Computed values

Within GGA-PBEsol, SrNiSeO6 [#149] (under 6 GPa) (remark: without LO-TO splitting) is found to have a highest phonon wavenumber at q = 0 (without LO–TO splitting) of 726 1/cm.
Within PET-OMAD-S (machine-learned potential), In3Ga3As2Sb4 [Pmm2] (remark: without LO-TO splitting) is found to have a highest phonon wavenumber at q = 0 (without LO–TO splitting) of 223 1/cm.
HfSn3S3Se5 [#156] (uniaxially strained by +0.5% along [11-20]) was studied in SevenNet-0+D3(BJ) (machine-learned potential) (remark: without LO-TO splitting), where its highest phonon wavenumber at q = 0 (without LO–TO splitting) equals 292 1/cm.
Within r2SCAN+D3(BJ), Sn3ZnO4 [#38] (ε_biax = -1% in the (001) plane) (remark: without LO-TO splitting) is found to have a highest phonon wavenumber at q = 0 (without LO–TO splitting) of 548 1/cm.
Within r2SCAN meta-GGA, WPd2Ag [#123] (+1.5% equibiaxial strain in (001), other strain components zero) (remark: without LO-TO splitting) is found to have a highest phonon wavenumber at q = 0 (without LO–TO splitting) of 199 1/cm.
Within PET-MAD-S 1.6 (machine-learned potential), Rb2AuBr [#63] (remark: without LO-TO splitting) is found to have a highest phonon wavenumber at q = 0 (without LO–TO splitting) of 113 1/cm.
Experimentally, WP2 (Cmc21) has a highest zone-centre phonon of 550 cm⁻¹ (single crystal, Raman scattering). Within MACE-MPA-0 (machine-learned potential), beta-WP2 (remark: without LO-TO splitting) is found to have a highest phonon wavenumber at q = 0 (without LO–TO splitting) of 432 1/cm.
Zr2AgAuZn2 [P-6m2] (at 5 GPa) was studied in HSE06 hybrid DFT (remark: without LO-TO splitting), where its highest phonon wavenumber at q = 0 (without LO–TO splitting) equals 246 1/cm.
Within r2SCAN meta-GGA, Ca4Pt2FeNiN2 [#139] (remark: without LO-TO splitting) is found to have a highest phonon wavenumber at q = 0 (without LO–TO splitting) of 829 1/cm.
Within r2SCAN meta-GGA, CsKPdCl4 [Pmmm] (-3% biaxial strain in the (001) plane) (remark: without LO-TO splitting) is found to have a highest phonon wavenumber at q = 0 (without LO–TO splitting) of 325 1/cm.
Sr4ZnIn [#123] (uniaxial ε_[001] = +2.4%, ε_⊥ = 0) was studied in HSE06 hybrid DFT (remark: without LO-TO splitting), where its highest phonon wavenumber at q = 0 (without LO–TO splitting) equals 109 1/cm.
Within r2SCAN+D3(BJ), Te4Bi3AsSe2 [#8] (remark: without LO-TO splitting) is found to have a highest phonon wavenumber at q = 0 (without LO–TO splitting) of 184 1/cm.
Ga5AlN6 [P31m] was studied in r2SCAN meta-GGA (remark: without LO-TO splitting), where its highest phonon wavenumber at q = 0 (without LO–TO splitting) equals 707 1/cm.
Ga5AlP2As4 [#146] (uniaxially strained by +3.6% along [1-100]) was studied in GGA-PBEsol (remark: without LO-TO splitting), where its highest phonon wavenumber at q = 0 (without LO–TO splitting) equals 401 1/cm.
CsZnTlF4 [I4mm] (+1% uniaxial strain along [001]) was studied in GGA-PBEsol (remark: without LO-TO splitting), where its highest phonon wavenumber at q = 0 (without LO–TO splitting) equals 386 1/cm.
When PbSe (Fm-3m) is measured, the zone-centre TO phonon is 44 cm⁻¹ (300 K). Within vdW-DF-cx, rock-salt PbSe [#225] (remark: without LO-TO splitting) is found to have a highest phonon wavenumber at q = 0 (without LO–TO splitting) of 60 1/cm.